| formula | space group | case | functional | remark | result |
|---|---|---|---|---|---|
| Zn$_{2}$InAlAs$_{2}$S$_{2}$ | P2$_{1}$, no. 4 | - | r2SCAN | - | shear elastic modulus 35 GPa; E 89 GPa |
| C15 LaNi$_{2}$ (331) | Fd$\bar{3}$m, no. 227 | no spin | r2SCAN | perhaps lowered by a distortion | surface formation energy 1.1 J/m^2 |
| selenium(IV) oxide | P2$_{1}$2$_{1}$2$_{1}$, no. 19 | - | G₀W₀@r²SCAN (with r²SCAN's spin-orbit coupling added) | - | computed direct QP gap (G₀W₀+SOC) 5.19 eV; computed difference between the direct and fundamental band gaps (G0W0+SOC) 0.09 eV |
| MgNiTa$_{4}$O$_{12}$ | Cmmm, no. 65 | - | PBE0 | - | net magnetic moment μ 0.0 μB/atom |
| TmTi31C32 | Cm | - | r2SCAN | - | ΔE$_{f}$ -0.9 eV per atom |
| Mg$_{2}$Ti$_{7}$O$_{2}$N$_{7}$ | I4/mmm, no. 139 | - | r²SCAN+rVV10 | - | mean atomic volume 9 A^3/atom |
| NaSrB$_{2}$S$_{4}$ (105) | I4/mcm, no. 140 | - | r2SCAN | - | surface formation energy 0.0 J/m^2 |
| MoTeSe | P63mc | (11-28) surface | r²SCAN+rVV10 | - | surface formation energy 0.9 J/m^2 |
| FeCuGa$_{2}$ | Fm$\bar{3}$m, no. 225 | - | r2SCAN | - | largest atom-resolved magnetic moment 2.18 Bohr magnetons; μ$_{0M}$ 0.00 T; absolute DOS spin polarization at E$_{F}$ 0.00 %; magnetic energy difference ΔE = E$_{other}$ − E$_{FM}$ (lowest-energy other order) -84 meV per magnetic atom |
| InCrTeO$_{6}$ (0001) | P$\bar{3}$1c, no. 163 | - | r²SCAN+U | with the H2O split | E$_{ads}$(H$_{2}$O) on a metal or metalloid ion -1.93 eV; ΔΔE_ads(H$_{2}$O − NH$_{3}$) at a metal/metalloid ion site -0.21 eV |
| Os2Te3Se | P21 | (102) surface | r2SCAN | - | surface formation energy 1.1 J/m^2 |
| LiSrLa$_{3}$ZnSb$_{2}$O$_{12}$ | R3, no. 146 | - | r2SCAN | - | mean atomic volume 13 A^3/atom |
| CuSc$_{7}$O$_{12}$ | R$\bar{3}$, no. 148 | - | r2SCAN | the magnetic order is undecided | largest atom-resolved magnetic moment 1.03 Bohr magnetons; μ$_{0M}$ 0.10 T; magnetic energy difference ΔE = E$_{other}$ − E$_{FM}$ (lowest-energy other order) 0.0 meV per magnetic atom |
| Cs$_{2}$MgZn$_{2}$Te$_{4}$ | Ibam, no. 72 | Cu replacing Zn (Cu$_{Zn}$) | r²SCAN, against HSE06's band edges | - | depth of the impurity acceptor level above the top of the valence band 1.30 eV; deepest defect energy level (above the VBM or below the CBM, whichever is closer) 1.30 eV |
| Mg$_{12}$Ni$_{23}$VO$_{36}$ | Cm, no. 8 | pH: 7 | a Pourbaix diagram (r²SCAN+U, with tabulated energies of ions and oxides) | - | thermodynamic driving force for aqueous decomposition at pH 7 and a potential of 1.23 V 0.26 eV per atom; atomic fraction lost to dissolution or gas evolution at pH 7 and 1.23 V (excluding O and H) 90 %; Pilling–Bedworth ratio for the O-containing solids formed at pH 7 and 1.23 V 0.2 |
| CdZn$_{2}$O$_{3}$ | Cc, no. 9 | - | r2SCAN | - | computed band gap 0.6 eV |
| Sr$_{32}$PbGe$_{7}$N$_{32}$ | C2, no. 5 | - | r²SCANh | - | ΔE$_{f}$ -0.7 eV per atom |
| Sr3Sc4O9 | R3 | interstitial H | r2SCAN | - | binding energy E$_{b}$ of one inserted H atom -1.71 eV; ΔV on adding one H atom 5.0 Å³; change in total magnetic moment of the cell on adding one H atom 1 Bohr magnetons |
| Ti$_{6}$BAs$_{2}$ | P$\bar{6}$2m, no. 189 | - | r2SCAN | - | D$_{calc}$ 5.59 g/cm^3; formation energy with respect to competing phases -45 meV atom⁻¹; E$_{coh}$ 5.33 eV per atom; N(E$_{F}$) 0.35 per eV per atom |
| Ca$_{3}$MgTeSe$_{3}$ | P4/mmm, no. 123 | - | HSE06 with spin-orbit coupling | - | difference between the direct and fundamental band gaps (HSE06+SOC) 0.37 eV; HSE06 band gap reduction due to spin-orbit coupling 0.19 eV |
| Cs2SnI6 | Fm-3m | - | HSE06 | - | computed band gap 0.8 eV |
| Ba4Sb3 | I-43d | face: (1 0 0) | r²SCAN+rVV10 | with most of the surface rearranged | area-weighted mean surface energy from the Wulff construction 0.52 J/m^2; equilibrium morphology flatness 1; elongation ratio of the Wulff shape 1; formation energy E$_{f}$ of 5 nm NPs -1.110 eV per atom |
| FeSb$_{8}$(BF$_{4}$)$_{7}$F$_{36}$ (010) | Pm, no. 6 | - | r²SCAN+rVV10 | perhaps lowered by a distortion | surface formation energy 0.1 J/m^2 |
| YbPtInGa (112) | Pnma, no. 62 | - | r2SCAN | - | r2SCAN molecular adsorption energy of H$_{2}$ -0.15 eV |